First-principles data

Q: What does DFT-r2SCAN give for O3-lithium cobaltate?
A: The mass density is 5.12 g/cm³, the ΔE vs. competing phases is -52 meV atom⁻¹ and the crystal binding energy relative to isolated atoms is 4.75 eV atom⁻¹.
As measured, it has a density of 5.1 g/cm³.

Q: What does DFT-r2SCAN give for ErNi4Ir (space group P6/mmm)?
A: The ΔHf is -0.32 eV atom⁻¹.

Q: What does DFT-r2SCAN give for the (121) face of Fe2Pd2Pt (space group #83) (slab: large)?
A: The r²SCAN ΔE_ads(O) is -0.29 eV.

Q: What does DFT-r2SCAN give for CsCl-type LiAu (space group Pm-3m)?
A: The net magnetic moment μ is 0.00 Bohr magnetons per atom.

Task: estimate the DFT-r2SCAN result for the (10-1) surface of Zn24Se6S17 (space group Pm) (remark: may be polar).
Answer: specific surface energy 0.59 J/m2

Task: estimate the DFT-HSE06 result for CdBeTe2 (space group P3m1).
Answer: calculated energy band gap 0.99 eV

Task: estimate the rev-vdW-DF2 result for ZrSe5 (space group #63).
Answer: Wulff shape elongation 1.44, flatness of the equilibrium crystal habit 3.18, percentage of total facet area from the dominant form in the equilibrium morphology 55 %, Wulff-shape surface energy Σγ_hkl A_hkl/ΣA_hkl 0.29 J/m2, formation energy of a 5 nm nanoparticle -0.626 eV atom⁻¹ and sphericity of the Wulff shape 0.70

Task: estimate the DFT-r2SCAN result for the (010) face of Cu2Mo4O13 (space group #2).
Answer: specific surface energy 0.20 J/m2

Q: What does r2SCAN+D4 give for the (100) face of AgBiI4 (silver tetraiodobismuthate) (space group #13)?
A: The E_vac − E_VBM is 6.20 eV.
When AgBiI4 (cubic, Fd-3m) is measured, the ionisation energy is 6.3 eV (film, UPS).

Task: estimate the r2SCAN, against HSE06's band edges result for a Li-for-Zn substitution (Li_Zn) in K8Zn11GeS16 (space group #5).
Answer: acceptor transition level relative to the valence band maximum 1.12 eV and deepest defect level measured from the nearest band edge 1.12 eV

Q: What does r2SCAN+rVV10 give for Hf16Ta4TlC16Sb8 (space group #164)?
A: The net magnetic moment μ is 0.00 Bohr magnetons per atom.

Q: What does DFT-HSE06 give for AlPS4 (aluminium thiophosphate) (space group #112)?
A: The calculated energy band gap is 4.03 eV.

Q: What does G0W0@r2SCAN give for WSeS (tungsten sulfide selenide) (space group #164)?
A: The calculated Eg^QP (G₀W₀) is 0.99 eV.
In the lab, WSeS (P3m1) shows an optical gap of 1.84 eV (film, 1 layer, photoluminescence band centre).

Q: What does DFT-HSE06 give for TlZnScSe3 (space group #186)?
A: The calculated smallest valence-to-conduction band separation at the same k-point is 2.16 eV, the calculated band gap in the presence of spin-orbit coupling is 1.35 eV, the mass density is 6.00 g/cm³ and the ΔE vs. competing phases is 26 meV atom⁻¹.

Task: estimate the the study of adsorption in HSE06 (starting from r2SCAN's structures) result for the (001) surface of Ti28Au12Si2C21 (space group P-1).
Answer: energy of hydrogen adsorption with the Heyd–Scuseria–Ernzerhof (HSE06) functional -0.38 eV, energy of chlorine adsorption with the Heyd–Scuseria–Ernzerhof (HSE06) functional -0.99 eV and hydrogen adsorption energy minus chlorine adsorption energy with the HSE06 hybrid functional 0.61 eV

Q: What does DFT-r2SCAN give for SrAl2S4 (strontium thioaluminate) (space group #15)?
A: The volume per atom is 25.4 A^3/atom.

Task: estimate the DFT-r2SCAN result for Ac3SnS2 (space group Pmma).
Answer: shear modulus G 33 GPa and Young's modulus E 84 GPa

Q: What does r2SCAN+rVV10 give for GeSi2O6 (space group #15)?
A: The ΔHf is -2.61 eV atom⁻¹.

Task: estimate the r2SCAN+rVV10 result for HgZn6BeTe8 (space group P-42m).
Answer: net magnetic moment μ 0.00 Bohr magnetons per atom

Task: estimate the DFT (LDA) result for Ni4Ga3Ge4 (space group #166).
Answer: ΔHf -0.34 eV atom⁻¹

Q: What does DFT-r2SCAN give for the (100) face of Dy4Mg7Ge6 (space group #12)?
A: The specific surface energy is 0.89 J/m2.

Q: What does DFT-r2SCAN give for Ca6AlP5 (space group P63/mcm)?
A: The calculated smallest valence-to-conduction band separation at the same k-point is 1.50 eV.

Q: What does DFT-r2SCAN give for CsTi2Ru4As2 (space group #139)?
A: The incompressibility is 64 GPa.

Task: estimate the DFT-r2SCAN result for MgZn10Al18HfO40 (space group #12).
Answer: volume per atom 9.7 A^3/atom